DFT results

compound & space group & system & theory & computed band gap [eV] & experimental value \\
\hline
chalcopyrite MgSiN2 & #122 & - & PBEsol & 3.36 & MgSiN2 (Pna21): band gap 5.6 eV (X-ray emission and absorption) \\
ordered Cd0.5Zn0.5S & #160 & uniaxial [0001] strain of -0.8% & PBE & 1.35 & - \\
ordered W0.5Mo0.5Se2 & #187 & - & optB88-vdW & 0.93 & W0.5Mo0.5Se2 (monolayer, P63/mmc): optical gap 1.65 eV (monolayer, 12 K, photoluminescence) \\
WMo3S4Se4 & #156 & - & PBE & 0.45 & - \\
ordered WS1.5Se0.5 & #156 & uniaxial [11-20] strain of +3% & GFN1-xTB (tight binding) & 1.28 & - \\
ordered ZnS0.5Te0.5 & #160 & - & RPBE & 0.41 & ZnS0.5Te0.5 (alloy): band gap 2.36 eV \\
cubic RbCdF3 & - & - & HSEsol & 5.05 & - \\
ScInO3 & #155 & at 8 gigapascals & PBEsol & 3.05 & - \\
ScBa2NbO6 & Amm2 & - & RPBE & 1.67 & - \\
KScHf2O6 & #123 & - & PBE & 1.75 & - \\
Ba3SnS4 & #221 & - & B3LYP & 2.09 & - \\
alpha-Li2O & - & - & HSE06@PBE & 6.70 & band gap 8.0 eV (single crystal) \\
ordered W0.5Mo0.5N & #44 & uniaxial [100] strain of +0.5% & PBEsol & 0.00 & - \\
Cr5Te8 & #12 & ε_biax = +2% in the (001) plane & LDA & 0.00 & - \\
ordered W0.5Mo0.5O3 & - & sheet, uniaxially strained by +2.4% along a shortest lattice vector & r2SCAN & 1.28 & - \\
ordered CrSe0.5Te0.5 & #38 & ε_biax = -2.25% in the (100) plane & PBEsol & 0.00 & - \\